Calculated properties

According to PBE, Ga3AlO6 in R3, no. 146 (-1% (0001) biaxial strain) has a strain perpendicular to the (0001) plane of 0.672 %.
According to PBEsol, Zr2N2O in I4/mmm, no. 139 (4.5 GPa) has a calculated E_gap of 1.57 eV.
Experimentally, unstrained Sc2O3 (Ia-3) has a band gap of 5.7 eV. According to PBEsol, scandia (Sc2O3) in R-3c, no. 167 (-1% [0001] uniaxial strain) has a calculated lowest direct bandgap of 4.279 eV.
According to PBEsol, GeSi3 in P2/m (+2.4% biaxial strain in the (001) plane) has a strain energy of 13.92 meV/atom and an average in-plane stress (tensile positive) of 4.388 GPa.
At the LDA level, rocksalt indium(III) nitride in Fm-3m, no. 225 (initial structure: rock salt) shows an energy difference ΔE with respect to the zincblende phase of 129.8 meV/atom.
According to PBE, Ga2Al2P3As in Amm2, no. 38 (uniaxial strain ∥ [010]: +2.4%, transverse dimensions constant) has a strain energy of 5.291 meV/atom and a σ_uniaxial (tensile > 0) of 3.321 GPa.
According to rev-vdW-DF2, a 2D form of Hf2SnS6 has an electron affinity χ of 5.62 eV.
At the PBE level, Sn2GeTe3 in P-3m1 (+5.4% shear strain between [1-100] and [11-20]) shows a strain energy of 9.406 meV/atom and a tangential stress of 1.786 GPa.
According to PET-OMat-S (machine-learned potential), Sn3Pb3Si2 in Pmm2, no. 25 (0.5 GPa) has an atomic volume of 34.0 Å^3/atom.
At the HSE06@PBE level, BaPbHfZrO6 in Pmmm, no. 47 shows a calculated E_gap of 4.65 eV.
When Mo3Al (Pm-3n) is measured, the band gap is 0 eV (A15, a metal, no gap). At the r2SCAN level, Cr3Si-type Mo3Al shows a calculated E_gap of 0.00 eV.
At the PBEsol level, In6P3As2Sb in P3m1, no. 156 shows an enthalpy of formation of -0.15 eV/atom.
According to PBE, ScCuTe2 in P3m1 (-1% uniaxial strain along [11-20]) has an average Poisson strain of 0.323 %.
According to PBE, In2ScGaO6 in R3 (-2.4% uniaxial strain along [11-20]) has a lattice parameter a of 5.402 angstrom, a lattice constant c of 14.47 angstrom, a crystal density of 6.106 g/cm^3, a mean nearest-neighbour (NN) spacing of 2.036 angstrom, a minimum first-shell coordination distance d_min of Ga of 1.959 angstrom and a d_max from Ga to its first coordination shell of 2.156 angstrom.
According to PBE, Al2Cu in P-3m1, no. 164 (+1.5% (11-20) biaxial strain) has a N(E) within ~0.2 eV of EF of 0.245 states/eV per atom, a mean Fermi speed of 10.28 10⁵ m/s, a strain energy of 3.765 meV/atom and an average in-plane stress (tensile positive) of 2.669 GPa.
As measured, unstrained CuCl2 (monoclinic layered, C2/m) has an ordered moment of 0.5 μB (for Cu, 2 K, neutron powder diffraction). At the PBEsol level, tolbachite (cupric chloride) in C2/m, no. 12 (sheared by +1.5% between the [100] and [010] axes) shows a maximum site-projected spin moment of 0.479 Bohr magnetons.
According to PBEsol, metallic lead (Pb) in Im-3m, no. 229 has a N(E) within ~0.2 eV of EF of 0.577 states/eV per atom and a mean Fermi speed of 13.45 10⁵ m/s.
At the AM05 level, B-phase vanadium dioxide shows a N(E) within ~0.4 eV of EF of 0.434 states/eV per atom, a spin polarisation near the Fermi level of 85.58 % and a maximum site-projected spin moment of 0.779 Bohr magnetons.
According to PBE+D3, MgZnO2 in P3m1, no. 156 (-2% (10-10) biaxial strain) has an atomic volume of 12.0 Å^3/atom.
At the PBEsol level, TiCuSb in P63/mmc (on the lattice of TiCuBi) shows a net magnetic moment μ of 0.26 μ_B/atom.
According to PBE, Fe2Co3Pt3 in Pmmm, no. 47 (constrained to the Fe2Co3Au3 lattice) has a mean nearest-neighbour (NN) spacing of 2.649 angstrom and a ⟨d⟩ from the Pt site to its 12 NNs of 2.711 angstrom.
According to PBEsol, Mg2CdZnS4 in R-3m, no. 166 has an enthalpy of formation of -0.99 eV/atom.
According to MACE-MPA-0 (machine-learned potential), Cr2SeTe in Pmn21, no. 31 (+0.8% [100] uniaxial strain) (remark: doubtful) has a strain energy of 0.231 meV/atom and a σ_uniaxial (tensile > 0) of 0.446 GPa.
At the PBE level, NaLiNb2O6 in R3, no. 146 (+2% (0001) biaxial strain, out-of-plane dimension fixed) (remark: doubtful) shows a mh* (harmonic average over directions) of 3.050 m_0.
According to LDA, Pb6S5Se in P-3m1, no. 164 (+4.5% (0001) biaxial strain, out-of-plane dimension fixed) has a CBM effective mass of 0.16 m_0.
At the AM05 level, SrAu5 in P6/mmm, no. 191 shows a N(E) within ~0.2 eV of EF of 0.326 states/eV per atom.
At the LDA level, AgSbO2 in Pmc21, no. 26 shows a calculated E_gap of 0.72 eV.
In the lab, unstrained BN (wurtzite (B4), P63mc) shows a = 2.55, c = 4.215 Å (X-ray powder diffraction). In the lab, unstrained BN (wurtzite, P63mc) shows a density of 3.48 g/cm³ (300 K). According to PBE, wurtzite boron nitride (+2% (0001) biaxial strain) has a lattice parameter a of 2.603 angstrom, a lattice constant c of 4.211 angstrom, a crystal density of 3.334 g/cm^3, a mean nearest-neighbour (NN) spacing of 1.579 angstrom, a minimum first-shell coordination distance d_min of N of 1.579 angstrom and a d_max from N to its first coordination shell of 1.593 angstrom.
According to PBE, CsW2O6 in Fd-3m (+3% biaxial strain in the (001) plane) has a strain energy of 18.67 meV/atom and an average in-plane stress (tensile positive) of 6.485 GPa.
At the LDA level, CoNiSi4 in P4/mmm, no. 123 (6 GPa) shows a N(E) within ~0.2 eV of EF of 0.172 states/eV per atom.
According to PBEsol, Sc2LuAlO6 in P-6m2 (+1.5% uniaxial strain along [0001]) has an atomic volume of 12.0 Å^3/atom.
At the PET-OMAD-S (machine-learned potential) level, Al2Ga3N3Sb2 in R3m, no. 160 (remark: doubtful: it includes the strain energy of another functional's geometry) shows an enthalpy of formation of -0.22 eV/atom.